C14H14I6Sn (Cc): theory against experiment

Volume
- calculated, GGA-PBEsol: 16.64 Å³/atom
- calculated, PET-OMAD-S (machine-learned potential): 16.45 Å³/atom
- calculated, SG4: 17.87 Å³/atom
- calculated, r²SCAN: 17.43 Å³/atom
- calculated, HSE: 19.2 Å³/atom
- lab: 16.88 Å³/atom (300 K, diffraction)